DFT results

Experiment gives W (Im-3m) a bulk modulus of 299 GPa (single crystal, from elastic constants). PBE gives α-tungsten a B0 of 308 GPa. PET-OMat-S (machine-learned potential) gives ordered InP0.8Sb0.2 (space group R3m) (biaxially strained by -3% in the (0001) plane) an atomic volume of 27.1 Å^3/atom. MS2 gives AlBN2 (space group P-6m2) (remark: doubtful) a mh* (harmonic average over directions) of 1.908 mₑ. PBE gives LuFe3Al2 (space group P-62m) a largest on-site spin moment of 2.040 Bohr magnetons. GW (G0W0@PBEsol) predicts that NaCuS (space group P4/nmm) has a calculated smallest direct gap of 0.926 eV. revTPSS gives HfTaVC3 (space group C2/c) a density of states within about 0.4 eV of the Fermi energy of 0.411 states/eV per atom. PBEsol gives ordered Si0.5Ge0.5 (space group R-3m) (uniaxially strained by +2% along [11-20]) an energy relative to the unstrained structure of 3.640 meV/atom and a uniaxial stress σ (positive in tension) of 2.710 GPa. r2SCAN gives Nb2Si (space group P-3m1) a density of states within about 0.2 eV of the Fermi energy of 0.465 states/eV per atom and an avg. Fermi velocity vF of 6.095 10⁵ m/s. vdW-DF-cx gives Sn3Zn2O5 (space group R-3m) a calculated electronic band gap of 0.00 eV. PBE gives SnSi3Ge4 (space group Pm) an atomic volume of 23.7 Å^3/atom. PBEsol gives SrCaMn2O5 (space group Pmmm) an atomic volume of 11.8 Å^3/atom. Measurements on Nb2O5 (C2/c) find a volume of 11.91 Å³/atom (diffraction). LDA predicts that niobium pentoxide (space group I4/mmm) has an atomic volume of 18.5 Å^3/atom. PBE+D3(BJ) gives Al4TeSe2S (space group P3m1) (+0.75% biaxial strain in the (0001) plane) an energy relative to the unstrained structure of 0.888 meV/atom and a mean in-plane stress (negative in compression) of 0.790 GPa. HSE06 predicts that ordered PbS0.75Se0.25 (space group R-3m) (biaxially strained by -4.5% in the (0001) plane) has a calculated electronic band gap of 0.00 eV. PBE gives PbBe3O4 (space group P-62c) a B0 of 138 GPa. PBE predicts that a two-dimensional crystal of platinum diselenide (uniaxial strain of +1.2% in the sheet plane, transverse to the shortest primitive vector) has a CBM depth below vacuum of 4.41 eV.